First-principles data

With SevenNet-0 (machine-learned potential), we obtain for PdTe2 (palladium ditelluride) (space group Pa-3, cubic) a speed of sound (longitudinal, polycrystalline) of 3.131 km s⁻¹, a polycrystalline shear wave velocity of 0.908 km s⁻¹ and an elastic Debye temperature θ_D of 105.5 K. Experimentally, PdTe2 (trigonal CdI2 type, P-3m1) has a Debye temperature of 202 K (single crystal, calorimetric, thermal relaxation calorimetry).
With SevenNet-l3i5 (machine-learned potential), we obtain for V2InO4 (space group Fd-3m, cubic) (remark: not the ground state) a speed of sound (longitudinal, polycrystalline) of 5.706 km s⁻¹, a polycrystalline shear wave velocity of 2.034 km s⁻¹ and an elastic Debye temperature θ_D of 297.6 K.
Calculations on galena (lead sulfide) (space group Fm-3m, cubic) with SCAN yield a speed of sound (longitudinal, polycrystalline) of 3.687 km s⁻¹, a polycrystalline shear wave velocity of 2.085 km s⁻¹ and an elastic Debye temperature θ_D of 232.0 K. In the lab, it shows a longitudinal speed of sound of 3.77 km/s (galena), a transverse speed of sound of 2.05 km/s (from the shear modulus and density) and a Debye temperature of 227 K (cubic, single crystal).
Calculations on tetrataenite (NiFe) with r²SCAN yield a speed of sound (longitudinal, polycrystalline) of 6.002 km s⁻¹, a polycrystalline shear wave velocity of 3.115 km s⁻¹ and an elastic Debye temperature θ_D of 464.7 K. Measurements on NiFe (alloy, Fm-3m) find a Debye temperature of 419 K (from elastic constants, from low-temperature single-crystal elastic constants).
Calculations on half-Heusler HfNiSi with PET-OMat-S (machine-learned potential) yield a speed of sound (longitudinal, polycrystalline) of 5.576 km s⁻¹, a polycrystalline shear wave velocity of 3.205 km s⁻¹ and an elastic Debye temperature θ_D of 420.6 K.
Calculations on L10 CoNi with GGA-PBEsol yield a speed of sound (longitudinal, polycrystalline) of 6.490 km s⁻¹, a polycrystalline shear wave velocity of 3.573 km s⁻¹ and an elastic Debye temperature θ_D of 543.8 K.
Calculations on bcc iron (space group Im-3m, cubic) with EAM (force field) yield a speed of sound (longitudinal, polycrystalline) of 5.892 km s⁻¹, a polycrystalline shear wave velocity of 3.194 km s⁻¹ and an elastic Debye temperature θ_D of 466.5 K. In experiments on Fe (Im-3m), the longitudinal speed of sound is 5.9 km/s (isotropic material), the transverse speed of sound is 3.22 km/s (soft iron) and the Debye temperature is 457 K (single crystal, calorimetric, heat capacity Debye fit).
With PET-OMat-S (machine-learned potential), we obtain for Mn3Pt (space group Pm-3m, cubic) (remark: not the ground state) a speed of sound (longitudinal, polycrystalline) of 5.313 km s⁻¹, a polycrystalline shear wave velocity of 2.747 km s⁻¹ and an elastic Debye temperature θ_D of 388.5 K.
Calculations on GeCO4 (space group F-43m, cubic) with GGA-PBE (remark: doubtful) yield a speed of sound (longitudinal, polycrystalline) of 8.053 km s⁻¹, a polycrystalline shear wave velocity of 2.378 km s⁻¹ and an elastic Debye temperature θ_D of 323.9 K.
Calculations on B2 cobalt monosilicide with CHGNet 0.3.0 (machine-learned potential) (remark: doubtful: the cell is unstable against strain in DFT) yield a speed of sound (longitudinal, polycrystalline) of 8.253 km s⁻¹, a polycrystalline shear wave velocity of 3.132 km s⁻¹ and an elastic Debye temperature θ_D of 484.3 K. In experiments on CoSi (P213), the Debye temperature is 625 K (single crystal, from elastic constants, from measured low-temperature elastic constants).
Calculations on Ca6BiPbN2 (space group Fm-3m, cubic) with PET-OMat-S (machine-learned potential) yield a speed of sound (longitudinal, polycrystalline) of 4.749 km s⁻¹, a polycrystalline shear wave velocity of 2.940 km s⁻¹ and an elastic Debye temperature θ_D of 335.4 K.
Calculations on AlN (aluminum nitride) (space group Fm-3m, cubic) with PET-OMat-S+D3(BJ) (machine-learned potential) yield a speed of sound (longitudinal, polycrystalline) of 11.15 km s⁻¹, a polycrystalline shear wave velocity of 7.151 km s⁻¹ and an elastic Debye temperature θ_D of 1161 K. Experiment gives AlN (P63mc) a longitudinal speed of sound of 10.4 km/s and a transverse speed of sound of 6.4 km/s (from the single-crystal elastic constants). Experiment gives AlN (wurtzite, P63mc) a Debye temperature of 1150 K.